Simulation summary

ordered Hf0.5Zr0.5NiSiGe [Pm, #6], superlattice with 2/2 periodicity | HSE06 | calculated band gap 0.00 eV
ordered Ta0.5Nb0.5FeNi2 [Pmma, #51], superlattice with 2/2 periodicity | PBEsol | formation energy -0.24 eV/atom
SnGeTe2, sheet, two layers, turned 180°, Sn over Ge | HSE06 (remark: doubtful) | work function 4.93 eV
CaMgPN3 [Cm, #8], superlattice with 2/2 periodicity | HSE06 | calculated band gap 4.12 eV
BiSeI [P63mc] | PET-OMat-S+D3(BJ) (machine-learned potential) | formation energy -0.57 eV/atom; vs experiment: BiSeI (Pnma): formation enthalpy -103 kJ/mol, or -0.355 eV per atom (at 298 K, by electromotive force measurements)
CoRuNiAl [P4/mmm], 2 + 2 superlattice | PBEsol | density of states within about 0.4 eV of the Fermi level 1.123 states/eV per atom | spin polarisation near the Fermi level -26.08 % | largest spin moment on one atom 1.070 μB
Bi2TaVO8 [P2/c, #13], superlattice with 2/2 periodicity | HSE06 | mean distance from V to its 4 nearest neighbours 1.707 Å | mean distance from Ta to its 4 nearest neighbours 1.846 Å
DyCo2BC [I4mm, #107] | SevenNet-l3i5 (machine-learned potential) | shear modulus (Hill average) 69.78 GPa | Young's modulus (Hill average) 184.7 GPa | elastic constant C11 348.8 GPa | elastic constant C12 171.5 GPa | elastic constant C13 92.59 GPa | elastic constant C33 223.6 GPa